Q: What does HSE give for a two-dimensional crystal of BiSeBr (bismuth selenobromide)?
A: The lattice constant a is 4.151 Å and the height between the outermost atoms is 3.412 Å.

Q: What does r²SCAN give for AuCoS₂ (No. 166)?
A: The lattice constant a is 3.357 Å, the lattice constant c is 20.69 Å, the density is 7.897 g/cm³, the mean distance to the nearest neighbour is 2.263 Å and the shortest distance between two atoms is 2.247 Å.

Q: What does r²SCAN give for CsMg4SbBi2 (P4/mmm)?
A: The lattice constant a is 4.781 Å and the lattice constant c is 11.61 Å.

Q: What does r²SCAN give for a Ta-for-Mg substitution in chalcopyrite magnesium silicon phosphide (site fraction 1/10)?
A: The lattice constant a is 5.675 Å, the lattice constant c is 10.31 Å, the mean distance from the doped site to its 4 nearest neighbours is 2.440 Å and the change in volume per atom is -0.068 %.

Q: What does r²SCAN give for a Cd-for-In substitution (site 3 of 3) in In₃GaP₂As₂ (No. 115) (site fraction 1/12)?
A: The lattice constant a is 4.138 Å, the lattice constant c is 23.90 Å, the mean distance from the doped site to its 4 nearest neighbours is 2.594 Å and the change in volume per atom is -0.183 %.

Q: What does GGA-PBEsol give for FeCoSi (No. 62)?
A: The lattice constant a is 4.801 Å, the lattice constant b is 3.718 Å, the lattice constant c is 7.040 Å, the density is 7.551 g/cm³, the mean distance to the nearest neighbour is 2.309 Å and the shortest distance between two atoms is 2.284 Å.
Measurements on FeCoSi (Pnma) find a = 4.942, b = 3.776, c = 7.172 Å (powder, Guinier X-ray diffraction, on the paper's own axes).

Q: What does r2SCAN+rVV10 give for a Pd-for-Ge substitution in trigonal GST-147 (site fraction 1/4)?
A: The lattice constant a is 4.248 Å, the lattice constant c is 23.91 Å, the mean distance from the doped site to its 6 nearest neighbours is 2.853 Å and the change in volume per atom is -1.915 %.

Task: estimate the r²SCAN result for a Bi-for-Sn substitution (site 1 of 2) in a sheet of Sn₃Se₄ (site fraction 1/12) (remark: doubtful: the cells may differ in a second way, such as a distortion that only some of them made, so their differences needn't come from the stated change).
Answer: lattice constant a 4.069 Å, height between the outermost atoms 10.37 Å, mean distance from the doped site to its 6 nearest neighbours 3.014 Å and change in area per atom 1.208 %

Q: What does r²SCAN give for Hf5ZrSn2Ge (Amm2)?
A: The lattice constant a is 3.803 Å, the lattice constant b is 13.17 Å, the lattice constant c is 7.623 Å, the density is 11.25 g/cm³, the mean distance to the nearest neighbour is 2.838 Å and the mean distance from Zr to its 12 nearest neighbours is 3.120 Å.

Q: What does GGA-PBEsol give for a Se-for-Cl substitution in RbNbCl₆ (No. 166) (site fraction 1/24)?
A: The lattice constant a is 9.599 Å, the lattice constant c is 8.634 Å, the mean distance from the doped site to its nearest neighbour is 2.428 Å and the change in volume per atom is 0.148 %.

Q: What does GGA-PBEsol give for U₃Sb₄ (No. 220)?
A: The lattice constant a is 8.954 Å.
As measured, U3Sb4 (I-43d) has a = 9.11 Å (Th3P4 type, x-ray diffraction).

Task: estimate the r²SCAN result for TaFe2Al (P4/mmm).
Answer: lattice constant a 2.974 Å and lattice constant c 5.786 Å

Q: What does r²SCAN give for In substituting for Pb (site 2 of 2) in Pb6S5 (C2/m) (1 in 18) (remark: doubtful: the cells may differ in a second way, such as a distortion that only some of them made, so their differences needn't come from the stated change)?
A: The lattice constant a is 7.201 Å, the lattice constant b is 12.50 Å, the lattice constant c is 7.294 Å, the mean distance from the doped site to its 5 nearest neighbours is 3.018 Å and the change in volume per atom is 0.625 %.

Task: estimate the HSE result for Tl2TeCl4I2 (I4/m).
Answer: lattice constant a 7.553 Å, lattice constant c 11.20 Å, density 4.844 g/cm³, mean distance to the nearest neighbour 2.816 Å and mean distance from I to its nearest neighbour 2.937 Å

Q: What does r²SCAN give for Ta₅W₆Mo (No. 71)?
A: The lattice constant a is 4.551 Å, the lattice constant b is 6.428 Å, the lattice constant c is 13.62 Å, the density is 17.54 g/cm³, the mean distance to the nearest neighbour is 2.768 Å and the shortest distance between two atoms is 2.756 Å.

Q: What does r²SCAN give for Ta4Mo3 (C2/m)?
A: The lattice constant a is 10.33 Å, the lattice constant b is 3.222 Å, the lattice constant c is 7.180 Å, the density is 14.19 g/cm³, the mean distance to the nearest neighbour is 2.752 Å and the β of the conventional cell is 97.81 °.

Q: What does r²SCAN give for Pb substituting for In (site 4 of 6) in Au5Ag2In6Sb2 (P1) (1 in 12)?
A: The lattice constant a is 4.547 Å, the lattice constant b is 6.688 Å, the lattice constant c is 12.40 Å, the mean distance from the doped site to its 10 nearest neighbours is 3.186 Å and the change in volume per atom is 1.056 %.

Task: estimate the r²SCAN result for Ba2CaAu (R3m).
Answer: lattice constant a 4.511 Å, lattice constant c 32.62 Å, density 4.435 g/cm³, mean distance to the nearest neighbour 3.384 Å and shortest distance between two atoms 2.979 Å

Task: estimate the r²SCAN result for an Y-for-Sc substitution (site 2 of 2) in Sc₈GeAs₅ (No. 82) (site fraction 1/16).
Answer: lattice constant a 8.219 Å, lattice constant c 8.198 Å, mean distance from the doped site to its 9 nearest neighbours 2.997 Å and change in volume per atom 1.460 %

Task: estimate the r²SCAN result for MgYPd (No. 62).
Answer: lattice constant a 7.149 Å, lattice constant b 4.203 Å, lattice constant c 8.637 Å, density 5.621 g/cm³, mean distance to the nearest neighbour 2.841 Å and shortest distance between two atoms 2.768 Å

Task: estimate the r²SCAN result for a Li-for-Cu substitution (next to 8 In and 2 Ni) in NiAgCu₂In₈ (No. 21) (site fraction 1/6).
Answer: lattice constant a 5.387 Å, lattice constant b 9.399 Å, lattice constant c 9.492 Å, mean distance from the doped site to its 10 nearest neighbours 2.791 Å and change in volume per atom 0.643 %

Task: estimate the r²SCAN result for V₃Mn (No. 223).
Answer: lattice constant a 4.639 Å

Task: estimate the r²SCAN result for La₄PSe₃ (No. 139).
Answer: lattice constant a 6.093 Å, lattice constant c 12.20 Å, density 6.040 g/cm³, mean distance to the nearest neighbour 3.005 Å and mean distance from Se to its 6 nearest neighbours 3.061 Å

Q: What does r²SCAN give for CdZn₃Se₄ (No. 38)?
A: The lattice constant a is 4.077 Å, the lattice constant b is 8.187 Å and the lattice constant c is 11.60 Å.